HSE06 run on Y₁₁AgNb₃ReO₂₈ [P1] finished: calculated bandgap = 1.75 eV
HSE06 run on ZrGe2 [Cmcm] finished: calculated bandgap = 0.00 eV [observed: band gap 0 eV (oC12 (ZrSi2), a metal, no gap)]
HSE06 run on Al₈As₆S₃ [Cmc2₁] finished: calculated bandgap = 2.79 eV
HSE06 run on Ba2Ta2O7 [I4/mmm] finished: calculated bandgap = 3.73 eV
HSE06 run on MoO₃ [Cmcm] finished: calculated bandgap = 3.03 eV [observed: MoO3 (orthorhombic, Pnma): band gap 3.03 eV (powder, UV-vis diffuse reflectance)]
r2SCAN+rVV10 run on LiIn4Al3As6Te2 [P-4m2] finished: calculated bandgap = 1.14 eV
HSE06 run on La₄W₆O₂₃F [P1̄] finished: calculated bandgap = 2.53 eV
r2SCAN+rVV10 run on Na₂BaO₂ [P3̄m1] finished: calculated bandgap = 3.37 eV
HSE06+D3 run on NiSnSi2As4 [I-42m] finished: calculated bandgap = 0.00 eV
r2SCAN+rVV10 run on LiLaYTiO₅Cl [P4/nmm] finished: calculated bandgap = 2.20 eV
HSE06 run on Nowotny–Juza LiZnN finished: calculated bandgap = 1.90 eV [observed: band gap 1.98 eV (photoacoustic spectroscopy)]
HSE06 run on Mn(SeO3)2 [P21/c] finished: calculated bandgap = 3.39 eV
r2SCAN run on Rb₂Ge₂O₃ [I2₁3] finished: calculated bandgap = 2.05 eV
r2SCAN run on TaMo₄ [I4/mmm] finished: calculated bandgap = 0.00 eV
HSE06 run on ZrAs₂O₅ [P1̄] finished: calculated bandgap = 4.53 eV
DD-r2SCANH with spin-orbit coupling run on La2MgTiO6 [P21/c] finished: calculated bandgap = 5.60 eV
HSEsol run on Ag4PbMg7Ga4Se16 [P1] finished: calculated bandgap = 1.40 eV
HSE06 with spin-orbit coupling run on AgScTe₂ [P3̄m1] finished: calculated bandgap = 0.54 eV
HSE06 run on ordered GaSb₀.₁₂₅As₀.₈₇₅ [F4̄3m] finished: calculated bandgap = 0.93 eV
HSE06 run on Cd₁₅Ga₁₆SnO₁₆N₁₆ [P1] finished: calculated bandgap = 1.13 eV
PBEsol run on Ca₂Bi₂Mg₂O₉ [P3̄c1] finished: calculated bandgap = 1.81 eV
HSE06 run on Nb3VO6(SO4)4 [P1] finished: calculated bandgap = 2.88 eV
HSE06 run on Ga₅Al₆SbAs₁₀ [Imm2] finished: calculated bandgap = 1.31 eV
r2SCAN+rVV10 run on MgRhCuCdSb₂ [Cc] finished: calculated bandgap = 0.00 eV